When WTi3Si2Ge2 (Pm, no. 6) is calculated with DFT (PBEsol), the formation energy is -0.41 eV per atom.
When Cu6AlSn (Pmm2) is calculated with DFT (LDA) (remark: doubtful: it includes the strain energy of another functional's geometry), the formation energy is -0.09 eV per atom.
Measurements on LaFeO3 (Pnma) find a formation enthalpy of -1351 kJ/mol (compiled experimental thermochemistry). When LaFeO3 (R-3c, no. 167) is calculated with DFT (PBEsol), the formation energy is -2.51 eV per atom.
When Ca2MgPdCd (Imm2, no. 44) is calculated with DFT (PBE), the formation energy is -0.44 eV per atom.